SbI3Cl8 (space group P-1, no. 2), +1% uniaxial strain along [100], other dimensions held by optB88-vdW (remark: doubtful) => conduction-band effective mass 2.22 m_0
CSi3O8 (space group R3m, no. 160) by LDA => computed band gap E_g 5.17 eV
V4Zn5 (space group I4/mmm) by PBEsol => a-axis length 8.732 Å, unit-cell parameter c 3.162 Å, density 7.310 g/cc, average nearest-neighbor distance 2.535 Å, minimum first-shell distance around V 2.509 Å, longest V bond length in the first coordination shell 3.162 Å [experiment: a = 8.91, c = 3.224 Å (diffraction)]
IrLaSi3 (space group I4mm, no. 107) by SCAN => DOS within ~0.2 eV of E_F 0.299 states/eV per atom
ZrHf3O8 (space group P1, no. 1) by LDA+U => computed E_g (direct) 3.718 eV
Cr2SrBaO6 (space group Fm-3m, no. 225) by vdW-DF2 => DOS within ~0.2 eV of E_F 0.754 states/eV per atom, highest spin moment of any atom 1.670 Bohr magnetons
Ga2YKSb2 (space group Pmm2, no. 25) by SevenNet-l3i5 (machine-learned potential) (remark: doubtful: it relaxed to a cell whose proportions differ from the given one's by over 8%) => formation energy -0.41 eV/atom
rock-salt SrSe, at 1 GPa by PBEsol+SOC => computed band gap E_g 1.95 eV [experiment: SrSe (Fm-3m) at ambient pressure: band gap = 3.81 eV (single crystal, optical spectra)]
SnSeTe, isolated sheet, +2.4% biaxial strain in its plane by PW91 (remark: doubtful) => strain energy 9.138 meV atom⁻¹
Ta5AlC6 (space group P-3m1, no. 164) by PET-OMat-S (machine-learned potential) (remark: without LO-TO splitting) => highest Γ-point phonon frequency 699 cm^-1
CaCdC2O6 (space group R-3) by PBEsol => a-axis length 4.973 Å, unit-cell parameter c 16.50 Å, density 3.843 g/cc, average nearest-neighbor distance 1.497 Å
Si4C3Ge (space group Cm, no. 8), -1% uniaxial strain along [001] by PET-OMAD-S (machine-learned potential) => cell volume per atom 12.4 Å³/atom
Sc2MgC2 (space group P-6m2, no. 187), -0.5% biaxial strain in the (0001) plane by MACE-MPA-0 (machine-learned potential) => cell volume per atom 15.0 Å³/atom
InGaAsBi (space group Pmm2, no. 25), on the lattice of InGaAsSb by PBE => average nearest-neighbor distance 2.611 Å, ⟨d_NN⟩ (Bi site, 4-fold coordination) 2.776 Å
Mo2SSe2Te (space group P3m1) by PBE+D3(BJ) => a-axis length 3.298 Å, unit-cell parameter c 12.79 Å, density 7.021 g/cc, average nearest-neighbor distance 2.521 Å
B2NSb (space group R3m) by PBE => cell volume per atom 12.5 Å³/atom
Ag2CdSn (space group P3m1), -1.5% biaxial strain in the (10-10) plane by PBE => cell volume per atom 21.4 Å³/atom
ZrNa2CaS4 (space group Pc, no. 7), on the lattice of CaCu2ZrS4 by PBEsol => computed E_g (direct) 1.345 eV
Ni3Pd2CoFe2 (space group Pmm2, no. 25) by r2SCAN => DOS within ~0.2 eV of E_F 0.481 states/eV per atom, spin polarization P close to the Fermi level -35.91 %, highest spin moment of any atom 3.317 Bohr magnetons
Nb4CN3 (space group R-3m, no. 166) by PET-OMAD-S (machine-learned potential) => cell volume per atom 10.7 Å³/atom
Tm3Co4Ga4 (space group Immm) by PBE => formation energy -0.41 eV/atom
Hf2Se3S, sheet, -0.8% uniaxial strain along a shortest lattice vector by PET-OMAD-S (machine-learned potential) => strain energy 0.470 meV atom⁻¹, uniaxial membrane stress (negative in compression) -0.486 N/m
In7As3Sb4 (space group Cm, no. 8) by PET-OMAD-S (machine-learned potential) (remark: without LO-TO splitting) => highest Γ-point phonon frequency 206 cm^-1
ZnTiH6 (space group R-3m), at 20 GPa by PBE => DOS within ~0.2 eV of E_F 0.168 states/eV per atom